Computed values

formula & symmetry & case & theory & result & experimental value \\
\hline
rhombohedral Ba3Mn2O8 & R-3m, No. 166 & - & r2SCAN+U & V/N 15.6 Å3/atom & volume 15.53 Å³/atom (295 K, diffraction) \\
Li2BaTe2 & P-3m1 & - & r2SCAN & compression modulus 28 GPa & - \\
alpha-BaCu4S3(012) surface & - & - & r2SCAN & surface energy per unit area 0.50 J m-2 & - \\
trigonal Na3InCl6 & P-31c, No. 163 & - & r2SCAN+rVV10 & shear modulus G 9 GPa; Young's modulus E 24 GPa & - \\
monoclinic InTeS & Pc, No. 7 & - & r2SCAN+rVV10 & formation energy -0.49 eV per atom & - \\
cubic La12Ni6Zn(100) surface & Im-3, No. 204 & nonmagnetic calculation & r2SCAN & workfunction 2.86 eV & - \\
orthorhombic Pb3O4 & Pbam, No. 55 & - & G0W0@r2SCAN & min. Eg^dir (G0W0, r2SCAN start) 2.78 eV; direct QP gap minus fundamental QP gap (G_0W_0 from r2SCAN) 0.56 eV & - \\
CuBe4Al & F-43m & - & r2SCAN & compression modulus 132 GPa & - \\
cubic perovskite PbZrO3 & - & - & r2SCAN & mass density 7.99 g/cm^3; decomposition energy (negative if stable) 92 meV/atom; E_coh per atom 6.06 eV per atom & density 7.9826 g/cm³ (cubic perovskite, 520 K, X-ray density from lattice constant) \\
YRhTe & F-43m & - & derived from the RPA on a second structure type (on r2SCAN's orbitals) & absolute RPA energy difference relative to the ZrBeSi-type structure 134 meV/atom & - \\
rhombohedral MnPd4Al3 & R-3m, No. 166 & - & r2SCAN & maximum atomic magnetic moment μ_max 4.12 μB; saturation magnetization 0.45 T; modulus of the electron spin polarization P(EF) 12 %; energy gain of the FM state over the most stable alternative spin configuration 8 meV per magnetic atom & - \\
Cd2ZnSe2S & Cmc21 & - & r2SCAN+rVV10 & mass density 5.31 g/cm^3; decomposition energy (negative if stable) 22 meV/atom; E_coh per atom 2.91 eV per atom & - \\
monoclinic Ba3MoO6(010) surface & P21/c, No. 14 & - & r2SCAN & surface energy per unit area 0.65 J m-2 & - \\
orthorhombic Ca3SiBr2 & Immm, No. 71 & - & r2SCAN & shear modulus G 19 GPa; Young's modulus E 46 GPa & - \\
FeNi8 & I4/mmm & - & r2SCAN & maximum atomic magnetic moment μ_max 3.11 μB; saturation magnetization 1.05 T; modulus of the electron spin polarization P(EF) 58 %; energy gain of the FM state over the most stable alternative spin configuration 57 meV per magnetic atom & - \\
trigonal BaBe2(PO4)2 & P-3m1, No. 164 & - & derived from AFQMC on cohesion (with the RPA's size correction) & cohesive energy gain due to electron correlation 1.82 eV per atom & - \\